With HSE06@PBE, we obtain for monoclinic LuGaO3 (lutetium gallium oxide) [C2/m, monoclinic] a calculated band gap of 4.8 eV.
With GGA-PBEsol, we obtain for monoclinic TiIr2NiSi4 (titanium iridium nickel silicide) [Pm, monoclinic] a unit-cell edge length a of 4.781 Å, a unit cell dimension b of 3.762 Å, a cell length c of 6.196 Å, a crystallographic density D_x of 9.113 g/cm^3, a mean nearest-neighbour (NN) spacing of 2.335 Å and an angle between the a and c axes of the conventional cell of 99.36 °.
Calculations on trigonal AlBAs2 [P-3m1, trigonal] with r2SCAN+rVV10 yield a density of states within about 0.2 eV of the Fermi energy of 0.318 states/eV per atom.
With GLLB-SC, we obtain for Au2O3 [Fdd2] (remark: doubtful) a hole eff. mass (directional harmonic avg.) of 1.674 m₀.
Calculations on tetragonal TaF5 (tantalum fluoride) [I4/m, tetragonal] with PET-OMat-S+D3(BJ) (machine-learned potential) yield a single-crystal elastic constant C44 of 13.26 GPa and a Poisson's ratio (Hill) of 0.198.
Calculations on CaMgAsCl [Pmm2] with GGA-PBEsol yield a crystallographic density D_x of 3.076 g/cm^3, a mean nearest-neighbour (NN) spacing of 2.638 Å, a unit-cell edge length a of 4.227 Å, a unit cell dimension b of 5.246 Å, a cell length c of 4.254 Å and an average distance from the Cl site to its 4 nearest neighbors of 2.645 Å.
With PBE+U, we obtain for tetragonal VCr2O6 (vanadium chromium oxide) [P4_2/mnm, tetragonal] a maximum atom-resolved spin moment of 2.710 μ_B.
Calculations on tetragonal HfTaN2 (hafnium tantalum nitride) [P4/mmm, tetragonal] with GGA-PBEsol yield a density of states within about 0.2 eV of the Fermi energy of 0.377 states/eV per atom and a mean magnitude of the group velocity on the Fermi surface of 9.749 10⁵ m/s.
With PBE+D3(BJ), we obtain for ZnTe (zinc telluride) (+1.6% (001) biaxial strain, out-of-plane dimension fixed) a calculated direct gap E_g,dir of 1.124 eV. Measurements on unstrained ZnTe (F-43m) find a band gap of 2.26 eV (bulk).
With rigid-ion Morse (force field), we obtain for monoclinic MgSiO3 [Cm, monoclinic] (remark: without LO-TO splitting) a highest Γ-point phonon frequency of 964 cm⁻¹. Measurements on MgSiO3 (R-3) find a highest zone-centre phonon of 802 cm⁻¹ (powder, 293 K, Raman spectroscopy).
With PBE+D3(BJ), we obtain for trigonal ZrPtSSe3 [P3m1, trigonal] a volume per atom of 22 Å3/atom.
With PBEsol+D3, we obtain for rhombohedral ordered Ga0.4Al0.6P0.6As0.4 [R3m, rhombohedral] (+1.5% (0001) biaxial strain, out-of-plane dimension fixed) a hole eff. mass (directional harmonic avg.) of 0.218 m₀.
Calculations on TiMoCN [Cm] with DFT-LDA yield a density of states within about 0.4 eV of the Fermi energy of 0.389 states/eV per atom.
Calculations on ScGa3O6 [Cm] (on the lattice of AlGa3O6) with GGA-PBEsol yield a mean nearest-neighbour (NN) spacing of 1.843 Å and an average distance from the Sc site to its 6 nearest neighbors of 2.049 Å.
With r²SCAN, we obtain for C15 ZrV2 [Fd-3m] a density of states within about 0.2 eV of the Fermi energy of 2.070 states/eV per atom.
With AM05, we obtain for hexagonal CrNbC2 (chromium niobium carbide) [P-6m2, hexagonal] a density of states within about 0.2 eV of the Fermi energy of 0.582 states/eV per atom and a mean magnitude of the group velocity on the Fermi surface of 3.005 10⁵ m/s.